DFT results

crystal  symmetry  case  theory  remark  result  measured
K2Hg3Ge2S8  C2  -  r²SCAN and r²SCAN+rVV10  -  largest linear electro-optic coefficient 8.54 pm/V; largest EO figure of merit n³r 97.2 pm/V; max. EO figure of merit n³r/ε_r (ε_r parallel to the field) 9.07 pm/V  -
CaPd2Ge2  I4/mmm  -  r2SCAN  -  EPC constant λ 0.60; relative contribution of the three lowest phonon branches to λ 52 %; superconducting critical temperature T_c 1.7 K; anisotropic T_c 1.8 K; T_c^McMillan 1.9 K; T_c^AD 2.0 K  electron–phonon coupling constant 0.51 (by McMillan's formula, inverted McMillan formula from Tc and the Debye temperature), superconducting temperature 1.69 K (from the heat capacity, on a single crystal)
zinc telluride  P6_422  negative charge carriers (e⁻)  HSE06 + SOC  -  Seebeck coefficient S at T = 600 K and doping concentration 1e+18 cm⁻³ -459 uV/K; Seebeck coefficient S at T = 600 K and doping concentration 1e+19 cm⁻³ -275 uV/K; Seebeck coefficient S at T = 600 K and doping concentration 1e+20 cm⁻³ -124 uV/K  -
Na3CaMg3AlF14  R-3m  -  r2SCAN  without LO-TO splitting  ω_max(Γ) 614 cm⁻¹  -
Ta2Te3  C2/m  at 600 K  r²SCAN+rVV10  metallic, and in good metals electrons carry most of the heat; by r2SCAN, their part is 3.4 W/(m K) at 300 K; the lattice part leaves out scattering by electrons, so may be too high  lattice contribution to the thermal conductivity parallel to a 0.46 W m-1 K-1; lattice thermal conductivity along [010] 4.0 W m-1 K-1; lattice thermal conductivity along [001] 2.0 W m-1 K-1  -
CaAl2Si2-type BaCd2As2  P-3m1  negative charge carriers (e⁻)  r²SCAN + SOC  The undoped crystal's own electrons and holes change the coefficient by 10 μV/K or more up to 10¹⁸ per cm³ at 900 K, and the second set's often at heavier doping and lower temperature too. Those values hang on the gap, and on giving electrons and holes the same relaxation time. r2SCAN usually makes a gap too narrow. HSE06 gives these bands a gap of 0.88 eV  highest power factor normalised by the relaxation time at 600 K with a Seebeck coefficient of magnitude no less than 100 microvolts per K 14 ×10¹⁰ W/(m K² s); highest power factor normalised by the relaxation time at 900 K with a Seebeck coefficient of magnitude no less than 100 microvolts per K 22 ×10¹⁰ W/(m K² s)  -
Ag(BF4)3  R3c  -  HSE06  -  electronic dielectric constant 2.89; optical refractive index 1.70; birefringence 0.028; normal-incidence reflectance below the band gap 0.067; electronic contribution to the polarizability 19.6 Å³ per formula unit  -
calciotantite (CaTa4O11)  -  -  r2SCAN  -  fixed-lattice dE_VBM/dT at 300 K 0.39 meV/K; zero-point shift ΔE_VBM without lattice expansion 285 meV; valence band edge shift at 300 K (fixed lattice) 349 meV  -
La2CuAlS5  Cmc2_1  -  r2SCAN  -  Al a-axis RMS displacement at 298 K 0.080 Å; square root of the b-axis mean-square displacement of Al at 298 K 0.097 Å; r.m.s. amplitude of thermal vibration of Al along the c-axis at T = 298 K 0.088 Å; S a-axis RMS displacement at 298 K 0.086 Å; square root of the b-axis mean-square displacement of S at 298 K 0.093 Å; r.m.s. amplitude of thermal vibration of S along the c-axis at T = 298 K 0.091 Å  -
La3MgAlSe7  P6_3  -  r²SCAN+rVV10  -  r.m.s. amplitude of thermal vibration of Se along the c-axis at T = 298 K 0.099 Å; √⟨u_⊥c²⟩ of Se at 298 K 0.096 Å  -
triclinic strontium pyrovanadate  -  -  r2SCAN  -  % change in a per 1% change in cell volume 0.36; relative change in lattice constant b (%) for a volume expansion of 1% 0.39; percent expansion of the c axis for 1% volume expansion 0.20  -
Ag2Hf(BO3)2  C2/m  negative charge carriers (e⁻)  r²SCAN + SOC  -  maximum power factor per unit relaxation time (PF/τ) at 300 K 2.8 ×10¹⁰ W/(m K² s); maximum power factor per unit relaxation time (PF/τ) at 600 K 7.7 ×10¹⁰ W/(m K² s); maximum power factor per unit relaxation time (PF/τ) at 900 K 14 ×10¹⁰ W/(m K² s)  -
InSn2Br5  I4/mcm  -  r²SCAN+rVV10 and r²SCAN  -  total infrared intensity 1598 km/mol; largest ω_LO among the polar modes 183 cm⁻¹  -
Ca2Zr3O8  C2/m  T = 600 K  r2SCAN  -  lattice contribution to the thermal conductivity 3.2 W m-1 K-1; lattice thermal conductivity κ_pure of isotopically pure material 3.2 W m-1 K-1; κ_L at 100 nm grain size 2.6 W m-1 K-1; lattice thermal diffusivity 1.2 mm²/s; C_V/V 2.71 MJ/(m³ K); anharmonic phonon line width in % of frequency (heat-capacity-weighted average) 4.6  -
Bi14O16(SeO4)5  C2  -  r2SCAN  -  refractive index with the optical electric field at polar angle 3° from the z-axis and azimuthal angle 180° from the x-axis 2.157; refractive index for light polarized along the b axis 2.218; refractive index with the optical electric field at polar angle 87° from the z-axis and azimuthal angle 0° from the x-axis 2.246  -
Heusler Co2TiSn  -  -  r2SCAN  without LO-TO splitting  ω_max(Γ) 232 cm⁻¹  -
ZrCu2P2  P-3m1  -  r2SCAN  -  mean on-site force constant Φ_ii of Zr 136 N/m; mean on-site force constant Φ_ii of Cu 90 N/m; mean on-site force constant Φ_ii of P 188 N/m  -
Sr3CoRuO6  C2/c  -  r²SCAN+U  -  mean on-site force constant Φ_ii of Sr 125 N/m; mean on-site force constant Φ_ii of Co 132 N/m; mean on-site force constant Φ_ii of Ru 531 N/m; mean on-site force constant Φ_ii of O 159 N/m  -
NdZnAsO  P4/nmm  p-type transport  r²SCAN + SOC  The undoped crystal's own electrons and holes change the coefficient by 10 μV/K or more up to 10¹⁸ per cm³ at 900 K, and the second set's often at heavier doping and lower temperature too. Those values hang on the gap, and on giving electrons and holes the same relaxation time. r2SCAN usually makes a gap too narrow. In the DFT code and without spin-orbit coupling, HSE06 gives these bands a gap of 1.61 eV  Seebeck coefficient S at T = 300 K and doping concentration 1e+18 cm⁻³ 470 uV/K; Seebeck coefficient S at T = 300 K and doping concentration 1e+19 cm⁻³ 284 uV/K; Seebeck coefficient S at T = 300 K and doping concentration 1e+20 cm⁻³ 148 uV/K; Seebeck coefficient S at T = 300 K and doping concentration 1e+21 cm⁻³ 47 uV/K  -
CrSnO4  C2/m  -  r²SCAN+U  -  average phonon frequency of the Cr atoms 315 cm⁻¹; average phonon frequency of the Sn atoms 209 cm⁻¹; average phonon frequency of the O atoms 467 cm⁻¹  -
calcium gallate  P2_1/c  -  r2SCAN  -  Ga–O nearest-neighbor distance 1.83 Å; Ca–O nearest-neighbor distance 2.27 Å  -
nitrogen tetroxide  P2_1/c  -  r²SCAN+rVV10  -  average phonon frequency of the N atoms 858 cm⁻¹; average phonon frequency of the O atoms 468 cm⁻¹  -
Zr(H2PO4)(PO4)·2H2O  P2_1  -  HSE06  -  electronic dielectric constant 2.42; optical refractive index 1.56; birefringence 0.053; normal-incidence reflectance below the band gap 0.047; electronic contribution to the polarizability 16.4 Å³ per formula unit  -
Mg2InMoO6  P1  T = 600 K  r²SCAN+U  -  a-axis κ_ph within one 100 nm crystallite 2.6 W m-1 K-1; lattice thermal conductivity along the b axis within a single 100 nm grain 2.7 W m-1 K-1; intragranular κ_lat along the c axis (grain size 100 nm) 2.6 W m-1 K-1  -